Computed values

MgPb₂SnTe₄ (No. 12); PBEsol (remark: doubtful); one-third of the trace of the high-frequency dielectric tensor: 25.70; κl,avg (300 K): 1.312 W/(m K); Tr(κL)/3 at 300 K with zero isotopic mass variance: 1.315 W/(m K); orientationally averaged refractive index in the long-wavelength limit: 5.069
Ta2O5 (Cmmm), +2% biaxial strain in the (001) plane; HSE06; calculated band gap Eg: 3.58 eV [expt.: unstrained Ta2O5 (phase not stated): band gap 3.9 eV]
HfAs (No. 129); PET-MAD-S 1.6 (machine-learned potential); atomic volume: 19.5 Å³/atom
Ta₃V₃Se₄ (No. 38); rVV10; electronic density of states near the Fermi level (within about 0.4 eV): 0.857 states/eV per atom; shear modulus (VRH average): 36.09 GPa; E_VRH: 92.81 GPa; energy relative to the composition-weighted average of Ta₃Se₂ and V₃Se₂ in their I4/mmm forms: 19.94 meV per atom; VRH Poisson's ratio: 0.286
Ta₄Nb₂Mo₃W₃ (No. 139); PET-OMat-S (machine-learned potential); shear modulus (VRH average): 61.17 GPa; E_VRH: 168.4 GPa; maximum phonon frequency at Γ (simulation cell): 238.8 cm-1; energy relative to the composition-weighted average of Ta₂NbMo₃ and Ta₂NbW₃ in their P4/mmm forms: -0.218 meV per atom; VRH Poisson's ratio: 0.376; speed of sound (longitudinal, polycrystalline): 4.649 km s⁻¹
Ag2GaSn (P4/mmm); PBEsol; elastic tensor component C44: -5.29 GPa; ħω_p (directional average): 8.793 eV; basal-plane Drude plasma energy ħω_p: 9.034 eV; bare c-axis plasma frequency ωp,c: 8.290 eV; directionally averaged resistivity–mean free path product: 8.550 10⁻¹⁶ Ω m²; basal-plane ρλ: 8.044 10⁻¹⁶ Ω m²
sulfur (No. 12); BEEF-vdW; atomic volume: 29.1 Å³/atom [expt.: S (Fddd): volume 25.32 Å³/atom (diffraction)]
PbMg₅Se₆ (No. 12); r2SCAN; ΔHf: -1.29 eV atom⁻¹
MgLaSn (No. 129); optB86b-vdW; electronic density of states near the Fermi level (within about 0.2 eV): 0.910 states/eV per atom
RhPdAs (No. 216); PET-OMat-S (machine-learned potential); atomic volume: 16.4 Å³/atom
GaO (Imm2); LDA; calculated band gap Eg: 1.39 eV
MgCdZn2S4 (Cm), +0.8% biaxial strain in the (001) plane; PBEsol; strain energy: 0.720 meV per atom; mean in-plane normal stress in the tension-positive convention: 0.674 GPa